First-principles data

We ran r²SCAN on LaAuSn (P-62m) (no spin) and found that its G-modulus is 27 GPa and its Young's modulus E is 71 GPa.
We ran r²SCAN on La2Lu2IrAu3 (Pm) and found that its atomic volume is 24.2 Å³/atom.
When PuNb2Si2Sb2 (I4/mmm) is calculated with GGA-PBE, the ρ is 8.58 g/cm³, the decomposition energy ΔEd (compound minus competing phases) is 111 meV atom⁻¹, the cohesion energy is 5.02 eV/atom and the electronic density of states at the Fermi level N(EF) is 0.77 per eV per atom.
When Ca3AlP3 (Pnma) is calculated with HSE, the calculated bandgap energy is 1.53 eV.
When Bi2TeO6 (Cmce) is calculated with r²SCAN, the formation energy is -1.25 eV/atom.
We ran r²SCAN+U on Fe3O4 (P2/m) and found that its ρ is 5.04 g/cm³ and its decomposition energy ΔEd (compound minus competing phases) is 137 meV atom⁻¹. When Fe3O4 (magnetite, Fd-3m) is measured, the density is 5.17 g/cm³ (specific gravity).
We ran r²SCAN on PdF4 (P41212) and found that its ρ is 4.53 g/cm³, its decomposition energy ΔEd (compound minus competing phases) is 31 meV atom⁻¹ and its cohesion energy is 2.85 eV/atom.
When SrV2F6 (Fddd) is calculated with r²SCAN, the atomic volume is 14.7 Å³/atom.
When Ni2Te (R-3m) is calculated with DFT-LDA, the atomic volume is 16.6 Å³/atom.
We ran r²SCAN on CaY2O4 (Cmcm) and found that its ρ is 4.74 g/cm³, its decomposition energy ΔEd (compound minus competing phases) is 74 meV atom⁻¹ and its cohesion energy is 6.71 eV/atom.
When CaFe2SiO6 (Cc) is calculated with r²SCAN+U, the formation energy is -2.48 eV/atom.
We ran r²SCAN on FeMoO4 (I4_1md) and found that its ρ is 5.53 g/cm³, its decomposition energy ΔEd (compound minus competing phases) is 58 meV atom⁻¹, its cohesion energy is 5.49 eV/atom and its electronic density of states at the Fermi level N(EF) is 0.31 per eV per atom. In experiments on FeMoO4 (β (MnMoO4 type, monoclinic), C2/m), the density is 4.368 g/cm³ (X-ray density).
When SrCuScSe3 (Cmcm) is calculated with HSE, the calculated min. direct gap is 1.82 eV.
When K5Ag3F12 (P-1) is calculated with r²SCAN, the ρ is 3.72 g/cm³ and the cohesion energy is 3.36 eV/atom.
When the (110) YRu surface (Pm-3m) is calculated with r²SCAN, the E_surf is 1.69 J m-2.
When Th2CO2 (P-3m1) is calculated with r²SCAN, the bulk modulus K is 174 GPa.
We ran r²SCAN on Mn3Fe2Se6 (C2) and found that its ρ is 4.59 g/cm³ and its cohesion energy is 3.76 eV/atom.
When post-perovskite NaMgF3 is calculated with r²SCAN+rVV10, the ρ is 3.22 g/cm³, the decomposition energy ΔEd (compound minus competing phases) is 26 meV atom⁻¹ and the cohesion energy is 4.64 eV/atom. Experimentally, NaMgF3 (neighborite, perovskite type, Pcmn, Pnma) has a density of 3.058 g/cm³ (X-ray density).
When BaMg2N2 (P-3m1) is calculated with diffusion Monte Carlo on cohesion (with LDA's fixed nodes, against r²SCAN), the DMC correction to the cohesive energy is -0.13 eV/atom.
We ran GGA-PBE on ScRhTe (F-43m) and found that its formation energy is -1.07 eV/atom.
When Au2Al (Pnma) is calculated with r²SCAN, the atomic volume is 16.5 Å³/atom.
When gray As (R-3m) is calculated with GGA-PBE, the atomic volume is 22.7 Å³/atom. In the lab, As (R-3m) shows a volume of 21.33 Å³/atom (78 K, diffraction).
When NbIrSi (Pnma) is calculated with r²SCAN, the atomic volume is 14.8 Å³/atom. Measurements on it find a volume of 14.76 Å³/atom (diffraction).
When Na3Fe6O10 (P1) is calculated with r²SCAN+U, the formation energy is -1.70 eV/atom.